Simulation summary

Formula & Space group & Case & Functional & Remark & Result & observed \\
\hline
Pt2Mo-type VNi2 & Immm & (110) surface, 10.2 Å film & r2SCAN & - & density of states within about 0.2 eV of the Fermi energy 0.865 states/eV per atom & - \\
trigonal ordered In0.25Al0.75N & P3m1 & - & r2SCAN & - & calculated VBM–CBM gap 1.84 eV & - \\
monoclinic Ga5InN6 & Cm & - & PET-MAD-S 1.6 (machine-learned potential) & - & bulk modulus 180 GPa & - \\
trigonal Ga3PAsSb & P3m1 & - & PBEsol & - & unit-cell parameter a 4.057 angstrom; unit cell dimension c 9.966 angstrom; ρ 5.106 g/cm³; avg. NN distance rNN 2.434 angstrom; shortest nearest-neighbor distance 2.363 angstrom & - \\
tetragonal TiHfPb2O6 & I4mm & neutral H_i, relative to the pure elements, supercell of 30 atoms & r2SCAN & doubtful: it includes the strain energy of another functional's geometry & ΔEf 1.34 eV & - \\
monoclinic Al4MoTi & P2/m & - & PET-OMat-S (machine-learned potential) & - & V/N 15.5 Å³ per atom & - \\
wurtzite aluminum nitride & P63mc & As_N, 1 in every 18 substituted & HSE06@PBE & - & calculated max. energy gap near EF 4.009 eV; calculated HOMO-LUMO energy gap ΔEHL 4.009 eV & undoped AlN (wurtzite, P63mc): band gap 6.2 eV (300 K, direct) \\
trigonal InGa2As2Bi (11-20) & P3m1 & thickness t = 8.6 Å & PBE+D3(BJ) & - & IP 4.52 eV & - \\
trigonal Nb2Hf & P-3m1 & Mn_Hf, 25% Mn doping & r2SCAN & - & density of states within about 0.4 eV of the Fermi energy 1.226 states/eV per atom & - \\
orthorhombic vanadium dioxide (001) & Pnma & thickness t = 8.4 Å & PBEsol & - & largest atomic spin magnetic moment 1.110 μB & - \\
α-ThSi2-type LaSi2 & I41/amd & - & PBE & - & unit-cell parameter a 4.343 angstrom; unit cell dimension c 13.83 angstrom; ρ 4.967 g/cm³; avg. NN distance rNN 2.620 angstrom; shortest nearest-neighbor distance 2.356 angstrom & a = 4.305, c = 13.84 Å, density 5 g/cm³ (tetragonal, ThSi2 type) \\
rhombohedral BiAgAsI & R3m & neutral Bi_I, relative to the pure elements, supercell of 28 atoms & r2SCAN & - & ΔEf 1.95 eV & - \\
monoclinic Al2GaInN4 (010) & Cm & thickness t = 6.4 Å & PBE+D3(BJ) & doubtful: it includes the strain energy of another functional's geometry & γ_surf 1.97 J m-2 & - \\
trigonal SnRbCsF6 (11-20) & P3m1 & thickness t = 6.2 Å & PBEsol & - & electron affinity (EA) 2.42 eV & - \\
monoclinic AlInCu2O4 (010) & C2/m & thickness t = 4.5 Å & SevenNet-l3i5+D3(BJ) (machine-learned potential) & - & γ_surf 1.22 J m-2 & - \\
trigonal ordered Mg0.5Cd0.5S (11-20) & P3m1 & thickness t = 6.1 Å & r2SCAN & - & IP 6.43 eV & - \\